Calculated properties

Crystal, Space group, System, Method, Remark, Result, lab value
ZnCN2, I-42d, -, r2SCAN, -, calculated smallest direct gap 4.288 eV, -
orthorhombic silicon phosphide, "Cmc21, orthorhombic", -, r2SCAN+rVV10, -, calculated smallest direct gap 1.507 eV, band gap = 1.71 eV
Ca6As3P, "Cm, monoclinic", -, r2SCAN0, -, calculated smallest direct gap 2.927 eV, -
Cs2K2CdAsP, "R-3m, rhombohedral", R-3m atomic arrangement with 0% mixed pairs, HSE06, -, energy relative to the R3m order 0.035 meV/atom, -
W2AgTe4, "P3m1, trigonal", -, HSE06, doubtful: it includes the strain energy of another functional's geometry, formation energy 0.07 eV per atom, -
C16H4Cl4N4, "P-1, triclinic", under an applied pressure of 1.5 GPa, r2SCAN+D3(BJ), doubtful, hole mass (harmonic mean over directions) 1.519 m_e, -
chromium(II) sulfide, "P63/mmc, hexagonal", +1.2% biaxial strain parallel to (0001), r2SCAN, -, "density of states within about 0.2 eV of the Fermi level 0.986 states/eV per atom; mean Fermi velocity 2.624 10⁵ m/s; largest spin moment on one atom 3.270 μB; orbital moment of the most magnetic element -0.020 μB; energy relative to the unstrained cell 2.245 meV/atom; mean in-plane stress, positive in tension 1.732 GPa", "unstrained CrS (monoclinic, C2/c): ordered moment = 3.4 μB (for Cr, neutron diffraction)"
carbon dioxide-III, "Cmce, orthorhombic", under an applied pressure of 4 GPa, rev-vdW-DF2, -, lowest optical phonon at the zone centre (negative if imaginary) 93.69 cm⁻¹, -
C2H8CdI2N4O2, "P21/c, monoclinic", -, SevenNet-l3i5+D3(BJ) (machine-learned potential), -, lowest optical phonon at the zone centre (negative if imaginary) 23.06 cm⁻¹, -
LaMnSbO6, "P312, trigonal", +2% biaxial strain parallel to (0001), PBEsol+DMFT, -, largest lasting moment of a d shell in the paramagnet 2.991 μB; largest instantaneous moment of a d shell 3.189 μB, -
ZnPd2In, "P63/mmc, hexagonal", -, GAM, -, lowest optical phonon at the zone centre (negative if imaginary) 19.71 cm⁻¹, -
InSbSSe2, "P3m1, trigonal", -1% strain applied along the [11-20] axis, HSE06+D3(BJ), -, calculated band gap 0.87 eV, -
Nb6InGa, "Pm-3, cubic", +1.2% strain applied along the [111] axis, v2-sregTM, "doubtful: the cells may differ in a second way, such as a distortion that only some of them made, so their differences needn't come from the stated change", density of states within about 0.2 eV of the Fermi level 1.350 states/eV per atom, -
purple plague (AuAl2), -, -, PBEsol, -, density of states within about 0.2 eV of the Fermi level 0.304 states/eV per atom; mean Fermi velocity 10.93 10⁵ m/s, -
Al3Sb2Se, "Immm, orthorhombic", constrained to the Sc3Sb2Se lattice, r2SCAN, -, bulk modulus 50 GPa, -
orthorhombic SrCuO2, -, under an applied pressure of 15 GPa, r2SCAN, -, density of states within about 0.2 eV of the Fermi level 0.161 states/eV per atom, -